r²SCAN gives Ca6Cr2N6H in R-3 a formation energy of -1.1 eV per atom.

r²SCAN gives La3Ga5SiO14 in P3 a formation energy of -2.8 eV per atom.

optB86b-vdW gives 2H-NbSe2 in P6_3/mmc a formation energy of -0.9 eV per atom.

r²SCAN gives Ba2AuTaO6 in P2_1/m a formation energy of -2.5 eV per atom.

r²SCAN predicts that CaTh4As5 in Immm has a formation energy of -1.6 eV per atom.

r2SCAN+rVV10 predicts that RhSbS in P2_13 has a formation energy of -0.7 eV per atom.

r²SCAN predicts that LaWO4Cl in Pnma has a formation energy of -2.9 eV per atom.

r²SCAN gives chalcopyrite ZnSiP2 in I-42d a formation energy of -0.4 eV per atom. When it is measured, the formation enthalpy is -123.9 kJ/mol, or -0.321 eV/atom.

r²SCAN gives AgZnInTe3 in Cm a formation energy of -0.4 eV per atom.

r²SCAN gives YFe4Al in F-43m a formation energy of 0.0 eV per atom.

r2SCAN+rVV10 predicts that La3TiO in Pm-3m has a formation energy of -1.1 eV per atom.

HSE06+D3 predicts that Sm2S3 in Pnma has a formation energy of -2.5 eV per atom. Measurements on Sm2S3 (phase not stated) find a formation enthalpy of -1058 kJ/mol (298.15 K).

r2SCANh predicts that CaHgSi2P4 in I-4 has a formation energy of -0.4 eV per atom.

r²SCAN predicts that Fe4CoSiB2 in I4/mcm has a formation energy of -0.2 eV per atom.

r²SCAN predicts that Ca2RhZn6 in P-3m1 has a formation energy of -0.3 eV per atom.

r²SCAN predicts that Sc3S4 in I4/mmm has a formation energy of -2.2 eV per atom.

r2SCAN+D4 gives SiS2 in P2_1/c a formation energy of -0.8 eV per atom. In experiments on SiS2 (Ibam), the formation enthalpy is -250 kJ/mol (298 K, thermochemical tables).

r2SCAN+rVV10 gives Pr4SiTe3 in I4/mmm a formation energy of -1.5 eV per atom.

r²SCAN predicts that NbWNi6 in P4/mmm has a formation energy of -0.2 eV per atom.

r²SCAN predicts that Li2PtO2 in Immm has a formation energy of -1.5 eV per atom.

optB86b-vdW gives In3Se4 in R-3m a formation energy of -0.5 eV per atom.

r2SCAN+D4 gives CuHg2BS4 in I-4 a formation energy of -0.3 eV per atom.

r²SCAN gives Ho5S4 in R-3m a formation energy of -2.0 eV per atom.

r²SCAN gives YCu3 in Cmcm a formation energy of -0.2 eV per atom.